Computed values

| crystal | symmetry | system | method | remark | result | experiment |
|---|---|---|---|---|---|---|
| Sb₂STe₂ | Cm | - | rev-vdW-DF2 | - | average electron effective mass 0.27 m0 | - |
| In₂NBi | P3m1 | - | DFT-PBEsol | doubtful: it relaxed to a cell whose proportions differ from the given one's by over 8% | formation enthalpy 0.11 eV/atom | - |
| VMn₂ | Fd-3m | - | PBEsol+SOC | - | DOS within ~0.2 eV of EF 1.733 states/eV per atom | - |
| LaLu2Ni4Zn2 | C2/m | - | MS1 | - | DOS within ~0.2 eV of EF 0.613 states/eV per atom | - |
| CN | Pnnm | at 16 GPa | DFT-HSE06 | - | unit-cell parameter a 3.865 Å; b-axis lattice constant 5.160 Å; lattice constant c 2.336 Å; volumetric mass density 3.710 g/cm^3; mean NN distance 1.411 Å; shortest N nearest-neighbour distance 1.411 Å | CN (Pnnm): a = 3.935 Å (single crystal, synchrotron single-crystal XRD, on the paper's own axes) |
| Sr₂FeZnO₆ | Fm-3m | - | SOGGA | - | DOS within ~0.2 eV of EF 0.448 states/eV per atom; spin polarisation in the vicinity of the Fermi level -81.59 %; largest atomic spin magnetic moment 2.283 μ_B | - |
| Cr₂VNb₂N₅ | P1 | - | PBEsol+DMFT | - | largest lasting magnetic moment of any d shell in the paramagnetic regime 2.237 μ_B; highest instantaneous on-site magnetic moment of the d electrons 2.656 μ_B | - |
| CdMnTe₂ | R3m | - | SevenNet-0+D3(BJ) (machine-learned potential) | not the ground state; without LO-TO splitting | highest-frequency Γ mode without LO–TO splitting 183 cm^-1 | - |
| Cu₂CoS₃ | Pmmn | - | DFT-PBEsol | - | DOS within ~0.4 eV of EF 0.666 states/eV per atom | - |
| MgAl₂Te₄ | Ama2 | - | DFT-PBEsol | - | lowest q = 0 optical phonon frequency ν_opt (minus sign if imaginary) 31.84 cm^-1 | - |
| MnCuZn₆ | P4/mmm | (001) plane strained biaxially by +3% | PET-OMat-S (machine-learned potential) | - | atomic volume 14.1 Å³/atom | - |
| Fe2MnPd | Fm-3m | - | revTPSS | - | net spin moment 2.39 μB/atom | - |
| BaMoO₄ | I4₁/amd | - | DFT-r2SCAN | - | average electron effective mass 1.12 m0 | - |
| Ca₃Au₂AgIn₃ | P-62m | - | DFT-r2SCAN | - | unit-cell parameter a 7.981 Å; lattice constant c 3.881 Å; volumetric mass density 7.497 g/cm^3; mean NN distance 2.971 Å | - |
| MgCdZn4O6 | P3 | - | DFT-PBEsol | - | unit-cell parameter a 5.724 Å; lattice constant c 5.284 Å; volumetric mass density 5.475 g/cm^3; mean NN distance 1.983 Å | - |
| C₄H₆Se₄ | P2₁/c | - | r2SCAN+rVV10 | - | formation enthalpy 0.12 eV/atom | - |
| TlLiZnS2 | I-4m2 | - | AM05 | without LO-TO splitting | highest-frequency Γ mode without LO–TO splitting 460 cm^-1 | - |
| Ti₂N₂O | Cmc2₁ | - | evGW@r2SCAN | - | computed bandgap energy 4.26 eV | - |
| ZnSnSCl2 | Cmcm | -0.8% uniaxial strain along [001] | r2SCAN+rVV10 | - | atomic volume 22.3 Å³/atom | - |
| Au₄Ag₂Cd₃ | C2/m | (010) plane strained biaxially by -1.6% | HSE12s | doubtful: the k-mesh, or the interpolation on it, may be too coarse | atomic volume 18.6 Å³/atom | - |
| Cd2Hg6S5Se3 | P3m1 | on the lattice of Mg2Hg6S5Se3 | DFT-HSE06 | - | computed Eg^dir 0.332 eV | - |
| TiMnFePt | Pmmm | ε_[001] = +2.4%, uniaxial | DFT-PBEsol | - | DOS within ~0.2 eV of EF 0.696 states/eV per atom; mean Fermi speed 2.800 10⁵ m/s; spin polarisation in the vicinity of the Fermi level -13.11 %; largest atomic spin magnetic moment 3.067 μ_B; E_strained − E_unstrained 2.531 meV/atom; σ (uniaxial, tension positive) 2.881 GPa | - |
| SrPdSn3 | I4mm | - | DFT-r2SCAN | - | compression modulus 64 GPa | - |
| 3R-MoS₂ | - | +4.5% [1-100]/[0001] shear strain | r2SCAN+D3(BJ) | - | reciprocal of the direction-averaged inverse hole effective mass 0.706 m0; E_strained − E_unstrained 2.341 meV/atom; shear stress σs 0.990 GPa | unstrained MoS2 (2H, P63/mmc): hole mass = 0.8 m_e (in the basal plane, 20 K, ARPES) |